Computed values

When cubic Laves phase YIr₂ is calculated with PET-MAD (a learned potential that was trained on r2SCAN), at its own relaxed structure and not DFT's, the formation energy is -0.9 eV/atom. Experimentally, it has a formation enthalpy of -178 kJ/mol (give or take 0.029, by direct-synthesis calorimetry).
When KIn(TeO₃)₂ (Pnma, orthorhombic) is calculated with DFT-HSE06, the lattice constant a is 13.496 Å, the lattice constant b is 5.833 Å and the lattice constant c is 8.480 Å. Experiment gives it a = 13.304, b = 5.834, c = 8.251 Å (298 K, diffraction, on the paper's own axes).
We ran DFT (LDA) on alpha-SnO and found that its computed band gap is 0.0 eV. Experimentally, it has a band gap of 0.7 eV (indirect, approximate).
We ran r2SCAN+U, Reuss's bound, as under hydrostatic pressure on CuCrO2 (R-3m) and found that its bulk modulus is 161 GPa. In experiments on it, the bulk modulus is 156 GPa (3-layer polytype, powder, synchrotron XRD in diamond anvil cell).
When Fe2P-type Pt2Ge (P-62m) is calculated with r2SCAN+rVV10, the volume is 15 Å³/atom.
When LiSn₂As₂ (R3̄m, rhombohedral) is calculated with DFT (LDA), the volume is 22 Å³/atom.
When Na2Ti3O7 (P21/m) is calculated with DFT-HSE06, the formation energy is -2.9 eV/atom. Experimentally, it has a formation enthalpy of -3489.5 kJ/mol, or -3.0138 eV/atom (298 K).
When FeB-type HfSi (Pnma) is calculated with DFT-r2SCAN, the lattice constant a is 6.870 Å, the lattice constant b is 3.769 Å and the lattice constant c is 5.225 Å. In experiments on it, a = 6.889, b = 3.772, c = 5.223 Å (diffraction, on the paper's own axes).
We ran BEEF-vdW on LuCd₄O(BO₃)₃ (Cm, monoclinic) and found that its volume is 12 Å³/atom. As measured, LuCd4O(BO3)3 (Cm) has a volume of 11.77 Å³/atom (293 K, diffraction).
When EuWO₄ (I4₁/a, tetragonal) is calculated with r2SCAN+D3 (remark: D3 may have made this false), the volume is 14 Å³/atom.
We ran r2SCANh on MnBr₂ (P3̄m1, trigonal) and found that its lattice constant a is 3.876 Å and its lattice constant c is 6.514 Å. When it is measured, a = 3.868 Å (CdI2 type).
When rock-salt GdN is calculated with BEEF-vdW, the volume is 16 Å³/atom. Experiment gives it a volume of 15.62 Å³/atom (diffraction).